Calculated properties

formula, symmetry, case, theory, remark, result, expt.
MgCd5S4Te2, P1, -, DFT-HSE06, -, computed band gap 1.61 eV, -
ordered CdS0.25Se0.25Te0.5, R3m, +0.5% biaxial strain in the (0001) plane, PET-MAD-S 1.6 (machine-learned potential), -, volume 31.1 Å³ per atom, -
ordered Zr0.5Ti0.5AgCuIn, P-4m2, -, DFT-PBEsol, without LO-TO splitting, highest zone-center phonon 220 cm⁻¹, -
SrCaCdAsSb, Cmc2_1, -, vdW-DF-cx, -, formation energy -0.99 eV per atom, -
Cd2Zn2S3Se, Pmm2, -, DFT-r2SCAN, -, static dielectric constant 9.3, -
Sn3Si2Ge, Imm2, -1% biaxial strain in the (001) plane, GFN1-xTB (tight binding), -, lowest optical phonon at the zone centre (negative if imaginary) 22.09 cm⁻¹, -
ordered In0.25Al0.75P0.5As0.5, R3m, +1% biaxial strain in the (0001) plane, DFT-r2SCAN, -, static dielectric constant 10.7, -
YCu2Ga3, P6/mmm, -, DFT-r2SCAN, -, "resistivity times mean free path, ρλ (along c) 16.18 10⁻¹⁶ Ω m²", -
SnCd3Se2Te2, R3m, on the lattice of SnGe3Se2Te2, DFT-HSE06, -, computed band gap 0.00 eV, -
As4S3O, P1, -1.5% biaxial strain in the (001) plane, r2SCAN+D3(BJ), -, volume 21.9 Å³ per atom, -
carborundum, P3m1, +1.5% biaxial strain in the (11-20) plane, HSEsol, -, computed band gap 2.42 eV, "unstrained SiC (phase not stated): band gap = 2.3 eV (298 K, one of two polymorphs)"
RbScC2O6, R-3, -, DFT-r2SCAN, -, lowest optical phonon at the zone centre (negative if imaginary) 85.18 cm⁻¹; mean electronic relative permittivity 2.761; long-wavelength refractive index (mean over directions) 1.662; birefringence (extraordinary less ordinary index) -0.246, -
CaAuSb, P63mc, -2.4% uniaxial strain along [1-100], GAM, doubtful: this method may have relaxed the cell to another structure than the given one, "density of states within about 0.2 eV of the Fermi level 0.106 states/eV per atom; energy relative to the unstrained cell 2.900 meV/atom; uniaxial stress, positive in tension -1.465 GPa", -
SrAlSiN3, P21, -, DFT-r2SCAN, -, static dielectric constant 11.9, -
gold, R-3m, -, DFT-r2SCAN, -, resistivity from phonons at 300 K (in the basal plane) 3.275 μΩ cm; resistivity from phonons at 300 K (along c) 3.757 μΩ cm; electron-phonon coupling constant λ 0.253; electrons' mean free path at 300 K 25.76 nm, "Au (Fm-3m): resistivity = 2.21 μΩ cm (at 293 K), electron–phonon coupling constant = 0.13 (femtosecond pump-probe reflectivity); Au (fcc, Fm-3m): resistivity = 2.3 μΩ cm (293 K)"
Mg3Hf3Ir3In2Ga, Imm2, -, PET-OMAD-S (machine-learned potential), -, formation energy -0.43 eV per atom, -
MgAl2GeN4, I-42m, -, PET-OMat-S (machine-learned potential), -, shear modulus (Hill average) 101.2 GPa; Young's modulus (Hill average) 253.2 GPa; elastic constant C11 259.2 GPa; elastic constant C12 115.2 GPa; elastic constant C13 136.5 GPa; elastic constant C33 231.5 GPa, -
Ti2MoPd, P4/mmm, -, PET-MAD-S 1.6 (machine-learned potential), -, lowest optical phonon at the zone centre (negative if imaginary) 132.4 cm⁻¹, -
LaTiCu2Ga, I-4m2, -, r2SCAN+SOC, -, computed band gap 0.00 eV, -
Ag2ZnSiS4, Pc, -1% uniaxial strain along [001], r2SCAN+D3(BJ), -, volume 20.4 Å³ per atom, -
Cd2Nb2S7, C2/m, -, PET-OMat-S (machine-learned potential), -, formation energy -0.61 eV per atom, -
Hf2CuNi, Amm2, -, DFT-HSE06, -, computed band gap 0.00 eV, -
ordered Ta0.5Nb0.5Co3, Fm-3m, +3% biaxial strain in the (110) plane, DFT-r2SCAN, -, electron-phonon coupling constant λ 0.195; electrons' mean free path at 300 K 11.03 nm, -
Ca2AuBi, Fm-3m, "-2.25% biaxial strain in the (001) plane, other dimensions held", DFT-r2SCAN, without LO-TO splitting, highest zone-center phonon 188 cm⁻¹, -